According to TPSS, Cd₄Zn₃S₇ [Imm2, no. 44] has a V/N of 23.2 Å³/atom. At the DFT (r2SCAN) level, thorium monosilicide (ThSi) [P6₃/mmc, no. 194] ([0001] axis strained uniaxially by -1.5%) shows a V/N of 33.5 Å³/atom. In experiments on unstrained ThSi (Pnma), the volume is 24.08 Å³/atom (diffraction). At the DFT-PBEsol level, Ni2In3 [P-3m1] shows a V/N of 17.3 Å³/atom. When Ni2In3 (P-3m1) is measured, the volume is 17.65 Å³/atom (diffraction). According to PET-OMat-S (machine-learned potential), ordered PbZr₀.₅Ti₀.₅O₃ [I4/m, no. 87] (-1.6% (001) biaxial strain) has a V/N of 13.2 Å³/atom. At the DFT-PBE level, rutile-type tungsten dioxide shows a V/N of 11.3 Å³/atom. When WO2 (P21/c) is measured, the volume is 11.09 Å³/atom (diffraction). According to DFT-PBEsol, GeSi₂N₄ [P2₁/m, no. 11] ([010] axis strained uniaxially by +1.6%) has a V/N of 11.2 Å³/atom. According to DFT-PBE, carbon dioxide (CO₂) [P4₂/mnm, no. 136] (under 4.5 GPa) has a V/N of 8.7 Å³/atom. As measured, CO2 (Pa-3) at ambient pressure has a volume of 14.82 Å³/atom (150 K, diffraction). According to DFT (LDA), CoB [Pnma] (-1.2% uniaxial strain along [100]) has a V/N of 7.3 Å³/atom. Experimentally, unstrained CoB (Pnma) has a volume of 7.86 Å³/atom (diffraction). At the DFT-PBEsol level, Hf₃NbO₈ [P4̄m2, no. 115] shows a V/N of 10.7 Å³/atom. According to DFT (r2SCAN), cubic ZrO2 [Fm-3m] has a V/N of 11.0 Å³/atom. Experiment gives it a volume of 11.34 Å³/atom (diffraction). At the DFT (LDA) level, CoBr2 [P-3m1] (spins alternating (10-11) planes) (remark: doubtful) shows a V/N of 19.5 Å³/atom. At the DFT (r2SCAN) level, Sc2LaAlO6 [R3] shows a V/N of 12.0 Å³/atom. At the DFT-PBEsol level, AgCuCl₂ [R3̄m, no. 166] (under 8 GPa) shows a V/N of 16.0 Å³/atom. According to SevenNet-0 (machine-learned potential), bracewellite (HCrO₂) has a V/N of 8.6 Å³/atom. When HCrO2 (Pmn21) is measured, the volume is 7.82 Å³/atom (diffraction). At the PET-OMat-S (machine-learned potential) level, Cr₃Fe₃Ge₂ [Amm2, no. 38] shows a V/N of 12.3 Å³/atom. According to SevenNet-0+D3(BJ) (machine-learned potential), Cu₂BiSbO₄ [P2₁/m, no. 11] has a V/N of 13.8 Å³/atom.